Simulation summary

r²SCAN run on Mn2Rh4GaBi2 (Cmcm) (remark: the magnetic order is undecided) finished: largest atomic moment = 3.89 μB, magnetisation = 0.60 T, size of the spin polarisation at Fermi level = 20 %, lead of parallel spins over the best other order = 2.3 meV per magnetic atom
HSE06 run on CuMg8Ni15O24 (Cm, #8) (remark: the magnetic order is undecided) finished: largest atomic moment = 1.68 μB, magnetisation = 0.03 T, lead of parallel spins over the best other order = -74 meV per magnetic atom
r²SCAN run on MgCo8CdB8 (Pmmn, #59) finished: largest atomic moment = 0.96 μB, magnetisation = 0.00 T, size of the spin polarisation at Fermi level = 0.00 %, lead of parallel spins over the best other order = -20 meV per magnetic atom
r2SCAN+U run on bixbyite Ti2O3 (Ia-3, #206) finished: largest atomic moment = 0.73 μB, magnetisation = 0.42 T, lead of parallel spins over the best other order = 4 meV per magnetic atom
r²SCAN run on Y2MgCo2 (Immm, #71) finished: largest atomic moment = 1.29 μB, magnetisation = 0.00 T, size of the spin polarisation at Fermi level = 0.00 %, lead of parallel spins over the best other order = -61 meV per magnetic atom
r²SCAN run on Tl2Sr3Mn4O12 (C2/m, #12) finished: largest atomic moment = 2.40 μB, magnetisation = 0.00 T, lead of parallel spins over the best other order = -135 meV per magnetic atom
HSE06 run on MoGa2 (P6222, #180) finished: largest atomic moment = 0.30 μB, magnetisation = 0.11 T
r2SCAN+U run on CsRb3V4F12 (P63/mmc) finished: largest atomic moment = 2.23 μB, magnetisation = 0.00 T, lead of parallel spins over the best other order = -104 meV per magnetic atom
r²SCAN run on LiRh3O6 (Pnnm, #58) finished: largest atomic moment = 0.36 μB, magnetisation = 0.24 T, size of the spin polarisation at Fermi level = 82 %, lead of parallel spins over the best other order = 13 meV per magnetic atom
r2SCAN+U run on BiNiO3 (R3c, #161) finished: largest atomic moment = 1.41 μB, magnetisation = 0.20 T, size of the spin polarisation at Fermi level = 100 %, lead of parallel spins over the best other order = 37 meV per magnetic atom; vs measured: BiNiO3 (P-1): ordered moment = 1.76 μB (for Ni, 5 K, neutron powder diffraction)
r²SCAN run on La3GdW6O23F (P1, #1) (remark: the magnetic order is undecided) finished: largest atomic moment = 6.88 μB, magnetisation = 0.19 T, lead of parallel spins over the best other order = -1 meV per magnetic atom
r²SCAN run on Sc13Zr2N16 (I4/mmm, #139) (remark: the magnetic order is undecided) finished: largest atomic moment = 0.12 μB, magnetisation = 0.03 T, size of the spin polarisation at Fermi level = 63 %
r²SCAN run on MgIn14RuO24 (C2, #5) (remark: the magnetic order is undecided) finished: largest atomic moment = 1.16 μB, magnetisation = 0.05 T, lead of parallel spins over the best other order = 0.0 meV per magnetic atom
r²SCAN run on HfZr3Mn4Si4 (Pm, #6) finished: largest atomic moment = 3.21 μB, magnetisation = 0.00 T, size of the spin polarisation at Fermi level = 3 %, lead of parallel spins over the best other order = -69 meV per magnetic atom
r²SCAN run on Sc2As (I4/mmm, #139) finished: largest atomic moment = 0.44 μB, magnetisation = 0.20 T, size of the spin polarisation at Fermi level = 0.00 %, lead of parallel spins over the best other order = 11 meV per magnetic atom
r²SCAN run on Sc3CoPt2 (Cmmm, #65) finished: largest atomic moment = 1.57 μB, magnetisation = 0.12 T, size of the spin polarisation at Fermi level = 34 %, lead of parallel spins over the best other order = 22 meV per magnetic atom
r²SCAN run on TlCrGeSeS3 (R-3, #148) finished: largest atomic moment = 2.67 μB, magnetisation = 0.00 T, lead of parallel spins over the best other order = -13 meV per magnetic atom
r²SCAN run on FePt (I41/amd, #141) finished: largest atomic moment = 3.29 μB, magnetisation = 1.51 T, size of the spin polarisation at Fermi level = 63 %, lead of parallel spins over the best other order = 49 meV per magnetic atom; vs measured: FePt (P4/mmm): ordered moment = 2.8 μB (for Fe), saturation magnetisation = 1.43 T (298 K)
r²SCAN run on Mn5GaSi (P4/nmm, #129) finished: largest atomic moment = 3.71 μB, magnetisation = 0.00 T, size of the spin polarisation at Fermi level = 0.00 %, lead of parallel spins over the best other order = -102 meV per magnetic atom
r²SCAN run on FeAs3 (P21/c) finished: largest atomic moment = 0.50 μB, magnetisation = 0.00 T, lead of parallel spins over the best other order = -36 meV per magnetic atom
r²SCAN run on Au3Ti6N4 (R3m) (remark: the magnetic order is undecided) finished: largest atomic moment = 0.38 μB, magnetisation = 0.00 T, size of the spin polarisation at Fermi level = 0.00 %, lead of parallel spins over the best other order = -3 meV per magnetic atom
r2SCAN+U run on Ni18Co5O24 (P-3m1) (remark: the magnetic order is undecided) finished: largest atomic moment = 2.58 μB, magnetisation = 0.03 T, lead of parallel spins over the best other order = -96 meV per magnetic atom
HSE06 run on SrMn15S16 (R-3m) finished: largest atomic moment = 4.45 μB, magnetisation = 0.10 T, lead of parallel spins over the best other order = -61 meV per magnetic atom
r²SCAN run on BaFe6Co6B6 (R-3m) finished: largest atomic moment = 2.63 μB, magnetisation = 1.09 T, size of the spin polarisation at Fermi level = 30 %, lead of parallel spins over the best other order = 27 meV per magnetic atom